r²SCAN shifted to the HSE06 gap gives PbAcTaO6 (space group P-31c) a RI (long-wavelength limit) of 2.07, a high-frequency dielectric constant of 4.28, a RI at 589 nm of 2.14, an optical birefringence (λ → ∞) of 0.141, a birefringence at 589 nm of 0.169 and a constringence of 20.
r2SCAN gives orthorhombic vanadium rhodium silicide (V$_{12}$Rh$_3$Si) (space group Pmmm) a C$_{44}$ of 95.9 GPa, a C$_{55}$ of 97.8 GPa and a C$_{66}$ of 95.2 GPa.
r2SCAN predicts that rhombohedral aluminum titanium sulfide (AlTi$_4$S$_8$) (space group R$\bar{3}$m) has an average Bader charge of Al of 2.30 e, an average Bader charge of Ti of 1.76 e and an average Bader charge of S of -1.17 e.
r²SCAN + SOC gives monoclinic BiSb$_3$S$_6$ (space group P2$_1$/m) a valence-band spin splitting of 0.00 meV, a valence-band spin-splitting coefficient α of 0.00 eV Å, a spin splitting of the conduction band of 0.00 meV and a spin-splitting parameter α of the conduction band of 0.00 eV Å.
r2SCAN predicts that rhombohedral hafnium zirconium niobium nitride (Hf$_3$Zr$_3$NbN$_8$) (space group R$\bar{3}$m) has an optical dielectric constant (real part, 633 nm) of -6.4 and an imaginary part of the dielectric function at 633 nm of 2.1.
r2SCAN predicts that orthorhombic Mn-Rh compound Mn$_3$Rh (space group Immm) has a volume per atom of 14.0 Å^3/atom.
r2SCAN gives triclinic cesium protactinium oxide (Cs$_4$PaO$_5$) (space group P$\bar{1}$) an enthalpy of formation of -2.26 eV per atom.
r2SCAN predicts that tetragonal La-Pt-Au compound LaPt$_2$Au$_4$ (space group I4/mmm) has an average Bader charge of La of 1.78 e, an average Bader charge of Pt of -0.25 e and an average Bader charge of Au of -0.32 e.
r2SCAN gives tetragonal Ba-Rh-Pd-Sn compound Ba$_2$Rh$_3$PdSn$_4$ (space group P$\bar{4}$m2) an optical absorption per unit volume of a small spherical particle in water between 400 and 700 nm of 30 μm²/μm³ and an optical absorption per unit volume of a small spherical particle in water between 700 and 1350 nm of 6.5 μm²/μm³.
r2SCAN gives Ti2NbC (space group R-3m) a shortest Ti–C distance of 2.11 Å and a shortest Nb–Nb distance of 3.01 Å.
r2SCAN predicts that orthorhombic silver plutonium titanium sulfide (AgPuTiS$_4$) (space group Imma) has a band center ε_3d − E$_F$ of occupied Ti states of -3.43 eV, a 3p orbital population per S atom (occupied states) of 4.6 and a band center ε_3p − E$_F$ of occupied S states of -3.49 eV.
r2SCAN gives tetragonal V-Mo-In compound V$_2$MoIn (space group P4/mmm) an interband contribution to ε$_2$ at 3 eV of 25 and an interband contribution to ε$_2$ at 5 eV of 12.
HSE06 gives monoclinic lithium protactinium chloride (LiPaCl$_5$) (space group C2/c) a calculated direct band gap of 3.34 eV.
r²SCAN shifted to the HSE06 gap predicts that rhombohedral magnesium aluminum protactinium sulfide (Mg$_2$AlPaS$_6$) (space group R3) has a RI (long-wavelength limit) of 2.50, a high-frequency dielectric constant of 6.25, a RI at 589 nm of 2.68, an optical birefringence (λ → ∞) of 0.020, a birefringence at 589 nm of 0.022 and a constringence of 9.8.
r²SCAN+rVV10 shifted to the HSE06 gap gives trigonal Ca$_2$TeAt$_2$ (space group P$\bar{3}$m1) a direct-transition absorption onset at α = 1 × 10⁴ cm⁻¹ of 3.88 eV, a calculated absorption onset relative to the band gap of 0.68 eV, a direct-transition absorption onset at α = 10 × 10⁴ cm⁻¹ of 3.97 eV, a coefficient of direct absorption for 589 nm light of 0.00 per μm and an ideal solar cell efficiency for a 0.5 μm thick absorber with direct absorption only of 0.1 %.
r2SCAN predicts that NiAs-type MgSe (space group P63/mmc) has a compression modulus of 66 GPa. Measurements on MgSe (Fm-3m) find a bulk modulus of 62.8 GPa (powder, energy-dispersive X-ray diffraction under pressure).